First-principles data

GaTe$_{4}$V [P-6m2] was studied in PBE+D3(BJ), where its average volume per atom equals 24.9 Å^3/atom. Within PBEsol, CoCu$_{3}$ [R-3m] is found to have a net magnetization of 0.36 μB/atom. Within HSE06, Al4As3Sb [Cm] is found to have a theoretical VBM–CBM gap of 1.73 eV. CoF$_{7}$Na$_{2}$V [C2/m] was studied in PBE+U, where its formation energy equals -2.94 eV per atom. O$_{4}$Sn$_{3}$Zn [R3m] (under an applied pressure of 0.5 GPa) was studied in rev-vdW-DF2, where its average volume per atom equals 16.8 Å^3/atom. Within PBEsol, Hf2Ag [I4/mmm] (at 3 GPa) is found to have a lowest zone-center optical phonon frequency (negative if imaginary) of 114.8 cm⁻¹. HfSi$_{4}$Ti$_{2}$Zr [Pm] (+3% (010) biaxial strain) was studied in PBEsol, where its maximum first-shell bond length around zirconium equals 2.996 Å and its lattice strain Δd/d$_{0}$ of the (010) planes equals -2.267 %. Experiment gives unstrained TaIr3 (Pm-3m) a volume of 14.67 Å³/atom (diffraction). L12 TaIr3 [Pm-3m] (+0.75% biaxial strain in the (001) plane) was studied in r2SCAN, where its average volume per atom equals 15.0 Å^3/atom. Within GFN1-xTB (tight binding), SnSi7 [P-43m] (+1.5% uniaxial strain along [110]) is found to have an E(ε) − E(0) of 1.658 meV atom⁻¹ and an applied uniaxial stress (σ > 0 for tension) of 1.558 GPa. CrHf$_{2}$N$_{5}$Ti$_{2}$ [I4mm] was studied in r2SCAN, where its theoretical VBM–CBM gap equals 0.00 eV. Within PBEsol, HfO$_{8}$Ti$_{3}$ [Pmmm] is found to have a harmonic average of the effective mass of holes over crystal directions of 2.316 m_0. HfO$_{4}$Zr [P-4m2] was studied in optB86b-vdW, where its lowest zone-center optical phonon frequency (negative if imaginary) equals 89.87 cm⁻¹. Within PBEsol, defect chalcopyrite CdGa$_{2}$Te$_{4}$ (remark: doubtful) is found to have an ε$_{s}$ of 13.3. In the lab, Sb (amorphous) shows a band gap of 0.1 eV. Sb [P4/mmm] was studied in LAK, where its theoretical VBM–CBM gap equals 0.00 eV. LiNaNbS$_{6}$V [R3] was studied in PBE, where its theoretical minimum direct band gap equals 0.777 eV. Within PBE, Cr$_{2}$MoSi$_{6}$ [C222] is found to have a maximum first-shell bond length around silicon of 2.649 Å. Al$_{2}$Ge$_{2}$LaRb [Pmm2] (in the CsLaAl$_{2}$Ge$_{2}$ lattice) was studied in LDA, where its DOS near E$_{F}$ (about ±0.2 eV) equals 0.532 states/eV per atom. Ti4CN2 [I4/mmm] was studied in SevenNet-0 (machine-learned potential), where its bulk elastic modulus equals 262 GPa. Within PBEsol0, YTiAl2O6 [I-42m, no. 121] (constrained to the YLuAl2O6 lattice) is found to have a maximum local spin moment of 0.766 μ_B. Within PBEsol, C$_{4}$GeSi$_{9}$ [Cm] (+1.5% (100) biaxial strain) is found to have a DOS near E$_{F}$ (about ±0.4 eV) of 0.129 states/eV per atom, an E(ε) − E(0) of 5.546 meV atom⁻¹ and a mean biaxial stress (tension positive) of 4.191 GPa. Pb$_{3}$Se$_{2}$Te [P-3m1] (-0.75% (0001) biaxial strain) was studied in GFN1-xTB (tight binding), where its average volume per atom equals 27.2 Å^3/atom. Experimentally, MoO3 (orthorhombic MoO3 type, Pnma) has a formation enthalpy of -1.955 eV/atom (298 K). Within LDA, MoO$_{3}$-II is found to have a formation energy of -2.08 eV per atom. Experimentally, CdSe6Zn5 (alloy, F-43m) has a band gap of 2.43 eV (295 K, free-exciton photoluminescence). Within PBE, CdSe$_{6}$Zn$_{5}$ [P3m1] is found to have a theoretical minimum direct band gap of 0.818 eV. Within PET-OMat-S+D3(BJ) (machine-learned potential), As$_{2}$In$_{3}$P [P6$_{3}$mc] is found to have a formation energy of -0.16 eV per atom. AgCr$_{2}$K$_{3}$O$_{8}$ [P-3m1] was studied in PET-OMat-S+D3(BJ) (machine-learned potential), where its average volume per atom equals 16.0 Å^3/atom. orthorhombic O$_{3}$SrZr [Pnma] (ε_[010] = -2%, uniaxial) was studied in PBEsol, where its E(ε) − E(0) equals 4.303 meV atom⁻¹ and its applied uniaxial stress (σ > 0 for tension) equals -5.042 GPa. Within PBE, Bi$_{2}$LaLi [P4/nmm] (ε_[110] = +0.75%, uniaxial) (remark: doubtful) is found to have a DOS near E$_{F}$ (about ±0.2 eV) of 0.331 states/eV per atom. In experiments on PbHfO3 (perovskite, Pbam), the band gap is 3.4 eV (optical measurement). PbHfO3 [I4/m] was studied in HSE06, where its theoretical minimum direct band gap equals 3.446 eV. Within PET-OMAD-S+D3(BJ) (machine-learned potential), KMgN$_{2}$Sc [P-4m2] (ε_[001] = +0.8%, uniaxial) (remark: without LO-TO splitting) is found to have a highest phonon wavenumber at q = 0 (without LO–TO splitting) of 527 cm⁻¹. GaGe$_{2}$SbTe$_{5}$ [P3m1] (P3m1 chemical order, 10% hetero-pairs) was studied in rev-vdW-DF2, where its average volume per atom equals 28.6 Å^3/atom. Within PET-MAD-S 1.6 (machine-learned potential), La4Zr3O12 [R-3] (+1.6% biaxial strain in the (10-10) plane, other dimensions held) is found to have an E(ε) − E(0) of 6.357 meV atom⁻¹ and a mean biaxial stress (tension positive) of 4.495 GPa. CdZnSSe [P3m1] (+1.2% biaxial strain in the (0001) plane) was studied in PBE, where its average volume per atom equals 25.2 Å^3/atom.